Computed values

formula  symmetry  system  theory  remark  volume [Å3/atom]  experiment
GaB5P6  P3m1  under biaxial strain of -1.5% in the (10-10) plane  GFN1-xTB (tight binding)  -  13.3  -
AgC2N3  Pnma  +3% biaxial strain in the (001) plane  SevenNet-l3i5 (machine-learned potential)  doubtful: it relaxed to a cell whose proportions differ from the given one's by over 8%  18.8  unstrained AgC2N3 (Pnma): volume 14.53 Å³/atom (diffraction)